Simulation summary

crystal & space group & system & measured & method & remark & result \\
\hline
Al$_3$Cu$_2$Ir & No. 65 & +2.4% biaxial strain in the (001) plane & - & LDA & - & D(E) averaged from about 0.2 eV below to about 0.2 eV above E$_F$ 0.254 states/eV per atom; E(ε) − E(0) 7.790 meV/atom; direction-averaged in-plane stress σ$_{ip}$ (positive for tension) 4.209 GPa \\
Ge$_2$N$_4$Si & No. 9 & - & - & SevenNet-0 (machine-learned potential) & - & V/N 10.9 Å³ per atom \\
NbSe$_4$W & No. 12 & -1% biaxial strain in the (100) plane & - & PBE+D3(BJ) & - & unit-cell parameter a 25.92 Å; lattice parameter b 3.319 Å; c 5.745 Å; calculated density 8.166 g cm⁻³; average nearest-neighbor distance ⟨d$_{NN}$⟩ 2.542 Å; distance from selenium to the closest atom in its first coordination shell 2.531 Å \\
HgPb$_2$Se$_3$ & No. 164 & - & - & LDA & - & min. optical phonon freq. at Γ (imag. as negative) 48.41 1/cm \\
ScCu2InO4 & P-3m1 & -3% biaxial strain in the (0001) plane & - & HSE06 & - & computed direct gap E$_g$,dir 3.196 eV \\
Cd$_2$KO$_3$Rb & No. 166 & at 3 GPa & - & PBE & - & computed energy band gap 0.00 eV \\
tantalum nitride & No. 194 & - & - & PBEsol & - & total DOS at the Fermi energy 0.279 states/eV per atom; average Fermi velocity 4.551 10⁵ m/s; energy per atom referenced to the P-62m structure 212.1 meV/atom \\
GaIn$_2$Sc$_3$Se$_6$Te$_3$ & - & isolated sheet & - & PBEsol & doubtful & work function Φ 5.31 eV \\
cristobalite-type germanium dioxide & No. 92 & -1.2% biaxial strain in the (001) plane & - & PET-OMat-S (machine-learned potential) & - & E(ε) − E(0) 0.612 meV/atom; direction-averaged in-plane stress σ$_{ip}$ (positive for tension) -0.521 GPa \\
hexagonal Gd2O3 & P-3m1 & +2% biaxial strain in the (0001) plane & - & r²SCAN & - & hole conductivity effective mass (directional harmonic mean) 1.019 m_0; largest atomic spin magnetic moment 6.753 μ_B; E(ε) − E(0) 8.949 meV/atom; direction-averaged in-plane stress σ$_{ip}$ (positive for tension) 5.098 GPa \\
AlCr$_4$S$_8$ & No. 216 & - & - & WC & - & D(E) averaged from about 0.4 eV below to about 0.4 eV above E$_F$ 0.493 states/eV per atom; spin polarization P close to the Fermi level -22.34 %; largest atomic spin magnetic moment 0.215 μ_B \\
AlSi$_6$SnZr$_{10}$ & No. 162 & - & - & r²SCAN & - & calculated density 5.963 g cm⁻³; average nearest-neighbor distance ⟨d$_{NN}$⟩ 2.770 Å; unit-cell parameter a 8.318 Å; c 5.700 Å; mean distance between the silicon site and the 13 closest atoms 3.087 Å \\
In4BAs2Sb3 & R3m & - & - & PBEsol & - & E$_{form}$ 0.12 eV per atom \\
InGa2Al2P5 & R3m & - & - & GFN1-xTB (tight binding) & - & V/N 22.6 Å³ per atom \\
Li5AlN2Te & P4/mmm & - & - & LDA & - & calculated density 2.791 g cm⁻³; average nearest-neighbor distance ⟨d$_{NN}$⟩ 2.058 Å; unit-cell parameter a 4.191 Å; c 7.360 Å; mean distance between the aluminum site and the 2 closest atoms 1.842 Å \\
ordered In$_{0.5}$Al$_{0.5}$Sb & No. 160 & - & - & r2SCAN+D3(BJ) & doubtful: it includes the strain energy of another functional's geometry & E$_{form}$ -0.20 eV per atom \\
Si$_{11}$Sn & No. 115 & - & - & PBE+D2 & doubtful: it includes the strain energy of another functional's geometry & E$_{form}$ 0.05 eV per atom \\
CrN$_2$W & No. 156 & - & - & LDA & doubtful & total DOS at the Fermi energy 0.543 states/eV per atom \\
thallium fluoride & - & isolated sheet & - & PBEsol & - & computed energy band gap 3.45 eV \\
As$_2$BaCo$_2$ & No. 139 & - & - & PBE & - & D(E) averaged from about 0.2 eV below to about 0.2 eV above E$_F$ 0.895 states/eV per atom; spin polarization P close to the Fermi level 19.77 %; largest atomic spin magnetic moment 0.178 μ_B \\
sodium yttrium fluoride & No. 166 & - & NaYF4 (β, fluorite structure, Fm-3m): density = 3.87 g/cm³ (298 K) & PBE & - & unit-cell parameter a 3.954 Å; c 19.23 Å; calculated density 3.595 g cm⁻³; average nearest-neighbor distance ⟨d$_{NN}$⟩ 2.277 Å \\
F$_6$InKLi$_2$ & No. 225 & - & - & PET-MAD-S 1.6 (machine-learned potential) & without LO-TO splitting & ω$_{max}$(Γ) 561 1/cm \\
CdEuZn$_{10}$ & No. 141 & - & - & PBE+U & - & V/N 17.1 Å³ per atom \\
M'-yttrium tantalate & No. 13 & +2% biaxial strain in the (010) plane & unstrained YTaO4 (P2/c): band gap = 5.1 eV (powder, absorption edge and luminescence excitation) & PBEsol & - & computed energy band gap 3.89 eV \\
LiAuS & Fddd & - & - & PBE & - & min. optical phonon freq. at Γ (imag. as negative) 23.27 1/cm \\
C$_5$NbSi$_4$ & No. 119 & - & - & PBEsol & - & V/N 11.1 Å³ per atom \\
MgNa$_2$Se$_2$ & No. 72 & - & - & PET-OMat-S+D3(BJ) (machine-learned potential) & without LO-TO splitting & ω$_{max}$(Γ) 367 1/cm \\
CNZr$_3$ & No. 148 & - & - & PET-MAD-S 1.6 (machine-learned potential) & - & single-crystal elastic constant C44 105.2 GPa; Voigt-Reuss-Hill Poisson ratio ν$_{VRH}$ 0.241; polycrystalline P-wave velocity 6.777 km s⁻¹; polycrystalline shear wave velocity 3.961 km s⁻¹; θ$_D$^el 531.0 K \\
AlCuPt$_2$ & No. 123 & +1.5% uniaxial strain along [110] & - & PET-OMAD-S (machine-learned potential) & - & E(ε) − E(0) 2.026 meV/atom; uniaxial stress (+ tensile, − compressive) 3.033 GPa \\
cubic perovskite barium ruthenate & No. 221 & - & - & PW91 & - & D(E) averaged from about 0.4 eV below to about 0.4 eV above E$_F$ 0.628 states/eV per atom; spin polarization P close to the Fermi level -0.94 %; largest atomic spin magnetic moment 1.197 μ_B \\
CuInS2 & R3m & - & - & PBE & - & energy per atom referenced to the I-42d structure 82.65 meV/atom \\
AlAs$_3$Mn$_2$ & No. 187 & at 3 GPa & - & PBE & - & magnetic moment 0.91 μB/atom \\